tetragonal Hf2O7Pb3 [I4/mmm] | DFT (PBEsol) | lowest ω_opt(Γ) (< 0 if imaginary): -102.8 cm-1
alpha-LiAlO2 [R-3m], +1% uniaxial strain along [0001] | rigid-ion Morse (force field) | V/N: 8.0 Å3/atom [expt.: unstrained LiAlO2 (P41212): volume = 10.43 Å³/atom (345 K, diffraction)]
monoclinic MgMnSe2 [Cm], with the lattice vectors of MgMnS2 | DFT (PBE) | Fermi-surface average of v_F: 2.710 10⁵ m/s | degree of spin polarisation around E_F: -0.07 % | maximum local spin moment: 4.129 μB
Bi2InGaO6 [P-6m2] | DFT (PBEsol) | V/N: 14.3 Å3/atom
monoclinic AsHgInS3 [Cc], +1.5% (001) biaxial strain, out-of-plane dimension fixed | r2SCAN meta-GGA | calculated bandgap: 1.14 eV
Ti4Si3Ge [C2/m] | r2SCAN meta-GGA (remark: doubtful: it includes the strain energy of another functional's geometry) | ΔE vs. Fmmm order: -7.991 meV atom⁻¹
rhombohedral CoCu3 [R-3m] | PET-OMat-S (machine-learned potential) | lowest ω_opt(Γ) (< 0 if imaginary): 83.65 cm-1
molybdenum(VI) sulfide, ultrathin sheet | HSE06 hybrid DFT (remark: doubtful: the step to a band edge, which was taken from another method's bands, may not hold here) | ionisation energy: 7.20 eV
Ge3Si [R3m] | revTPSS | calculated lowest direct band-gap energy E_dir: 0.420 eV
cubic I6InLi2Lu [Fm-3m] | PET-OMat-S (machine-learned potential) (remark: without LO-TO splitting) | highest-frequency Γ mode without LO–TO splitting: 126 cm-1
Mn3Ni3Sn2 [Pm] | MACE-MPA-0 (machine-learned potential) | bulk modulus B_0: 105 GPa
monoclinic Ag2PdSn [Pm], -1% biaxial strain parallel to (001) | SevenNet-l3i5 (machine-learned potential) | V/N: 18.2 Å3/atom
rhombohedral MoTi [R-3m] | MACE-MPA-0 (machine-learned potential) | E_f: 0.13 eV atom⁻¹
ZB indium monophosphide | DFT (PBEsol) | effective mass of electrons: 0.04 m0 [expt.: electron mass = 0.077 m_e (zincblende, 300 K)]
monoclinic Ag3In3Ni4 [P2/m], +2.25% biaxial strain parallel to (100) | LAK | calculated bandgap: 0.00 eV
hexagonal MoSSe [P-6m2] | PBE+D3(BJ) | V/N: 18.4 Å3/atom
rhombohedral AISe [R-3m] | PET-MAD-S 1.6 (machine-learned potential) | energy per atom referenced to the I-42d structure: 59.16 meV atom⁻¹
ZrGeO4 [Pmma] | DFT (PBEsol) | effective mass of electrons: 0.41 m0
KFeF3 [P4/mmm], at 1.5 GPa | r2SCAN meta-GGA | unit-cell edge length a: 4.051 angstrom | cell length c: 4.096 angstrom | volumetric mass density: 3.753 g/cc | mean distance to the closest neighbouring atom: 2.198 angstrom | average nearest-neighbor distance at the 6-coordinate Fe site: 2.033 angstrom
tetragonal Mg5S2Se3 [I-4m2] | PET-OMat-S (machine-learned potential) | V/N: 25.4 Å3/atom
monoclinic AgCu2Ir [C2/m] | DFT-LDA | electronic DOS in a window of about ±0.2 eV centered on the Fermi energy: 0.662 states/eV per atom | Fermi-surface average of v_F: 4.007 10⁵ m/s
tetragonal Au3Li [I4/mmm], +2.25% biaxial strain parallel to (001) | PBE+D3(BJ)+SOC | electronic DOS in a window of about ±0.2 eV centered on the Fermi energy: 0.276 states/eV per atom | Fermi-surface average of v_F: 9.662 10⁵ m/s
rhombohedral C3Si [R3m], +1.5% (0001) biaxial strain, out-of-plane dimension fixed | DFT (PBEsol) | calculated lowest direct band-gap energy E_dir: 3.014 eV
monoclinic cobalt diantimonide | DFT (PBE) | volumetric mass density: 8.204 g/cc | mean distance to the closest neighbouring atom: 2.538 angstrom | unit-cell edge length a: 6.531 angstrom | unit-cell parameter b: 6.411 angstrom | cell length c: 6.568 angstrom | conventional unit-cell parameter β: 117.1 deg [expt.: density = 8.34 g/cm³ (300 K), a = 6.508, b = 6.388, c = 6.543 Å (powder, on the paper's own axes)]
monoclinic GeO4Si [C2], ε_[001] = -1.5%, uniaxial | DFT (PBEsol) | maximum distance from Si to its first-shell neighbors: 1.628 angstrom
cubic titanium(IV) oxide [Fd-3m] | DFT (PBEsol) | V/N: 24.2 Å3/atom [expt.: TiO2 (P42/mnm): volume = 10.41 Å³/atom (diffraction)]
monoclinic Cr2K2O19Ti7 [C2/m] | PBE+U | maximum local spin moment: 2.210 μB
geikielite (magnesium titanium trioxide) [R-3], ε_[11-20] = -1%, uniaxial | DFT (PBEsol) (remark: doubtful) | reciprocal of the direction-averaged inverse hole effective mass: 1.820 m0
h-boron nitride [P6_3/mmc], -4.5% biaxial strain parallel to (0001) | GFN1-xTB (tight binding) | calculated lowest direct band-gap energy E_dir: 3.771 eV [expt.: BN (hexagonal (layered), P63/mmc): smallest direct gap = 6.42 eV (film, 300 K, photocurrent excitation spectroscopy)]
TaNbAs2 [Pm] | r²SCAN+rVV10 (remark: doubtful: it includes the strain energy of another functional's geometry) | E_f: -0.13 eV atom⁻¹
rhombohedral As2CuInLi2 [R3m], external pressure of 10 GPa | LAK | calculated lowest direct band-gap energy E_dir: 0.436 eV
orthorhombic B2CoFe3 [Fmm2], ε_[010] = +2.4%, uniaxial | MACE-MPA-0 (machine-learned potential) | V/N: 9.0 Å3/atom